Computed values

| Formula | Symmetry | Case | Theory | Remark | Result | observed |
|---|---|---|---|---|---|---|
| ordered InSe0.5S0.5 | P-6m2 | - | MACE-MPA-0+D3(BJ) (machine-learned potential) | without LO-TO splitting | highest optical phonon frequency at Γ 290 cm-1 | - |
| BaSi2 (barium disilicide) | P6/mmm | - | DFT-PBEsol | - | volume per atom 24 Å³ per atom | volume = 26.87 Å³/atom (diffraction) |
| BiAlSb2 | P-4m2 | - | MACE-MPA-0+D3(BJ) (machine-learned potential) | - | heat of formation 0.1 eV per atom | - |
| Ti4V3MoN4 | Pmm2 | +3% (010) biaxial strain, out-of-plane dimension fixed | PET-MAD-S 1.6 (machine-learned potential) | - | energy relative to the unstrained structure 31.01 meV per atom; mean biaxial stress (tension positive) 13.27 GPa | - |
| InTlNSb | P3m1 | - | PBE+D3(BJ) | without LO-TO splitting | highest optical phonon frequency at Γ 488 cm-1 | - |
| MgO (magnesium oxide) | - | sheet | HSEsol | - | electron affinity 1.7 eV | - |
| Sr4RuIrO8 | C2/m | (010) biaxial strain, ε = -1% | DFT-PBEsol | - | lattice parameter a 13.08 Å; lattice parameter b 3.912 Å; unit-cell parameter c 7.670 Å; density ρ 6.832 g/cc; ⟨dNN⟩ 2.089 Å; smallest first-neighbour distance of ruthenium 1.907 Å | - |
| B2 ZrRu | Pm-3m | +2.4% biaxial strain in the (001) plane | DFT-PBEsol | - | density ρ 9.158 g/cc; ⟨dNN⟩ 2.830 Å; smallest first-neighbour distance of ruthenium 2.830 Å; longest Ru–neighbour distance in the first coordination sphere 2.830 Å; strain component in the direction normal to (001) -1.488 % | - |
| CoTi | P-3m1 | using the CoAl cell parameters | DFT-PBE | - | net spin moment 0.7 μB per atom | - |
| ZrTiS4 | P3m1 | - | rev-vdW-DF2 | - | heat of formation -1.6 eV per atom | - |
| Lu2GaAlO6 | R3 | - | DFT-r2SCAN | - | harmonic mean of the directional hole effective masses 1.813 mₑ | - |
| AlCl3 | C2/m | -0.75% biaxial strain in the (001) plane | PBE+D3(BJ) | - | lowest Γ-point phonon frequency excluding acoustic modes (imaginary reported as negative) 115.0 cm-1; ε∞ (isotropic average) 3.124; polarization-averaged long-wavelength refractive index 1.767 | unstrained AlCl3 (C2/m): refractive index = 1.56 (at 589 nm) |
| rock-salt titanium nitride | Fm-3m | - | DFT-PBE | - | volume per atom 10 Å³ per atom | volume = 9.49 Å³/atom (diffraction) |
| ordered Ge0.2Si0.8 | R3m | under uniaxial strain of +1% in the [0001] direction | PET-OMAD-S (machine-learned potential) | - | volume per atom 21 Å³ per atom | - |
| NbMoN2Br2 | P-6m2 | - | SevenNet-l3i5 (machine-learned potential) | doubtful: it includes the strain energy of another functional's geometry | heat of formation 0.1 eV per atom | - |
| Pb3Sn | R3m | - | DFT-PBE | - | elastic tensor component C13 17.24 GPa; elastic tensor component C33 48.56 GPa; elastic tensor component C44 10.15 GPa; Poisson's ratio (Voigt–Reuss–Hill average) 0.319; polycrystalline longitudinal sound velocity 2.424 km s⁻¹; polycrystalline transverse sound velocity 1.249 km s⁻¹ | - |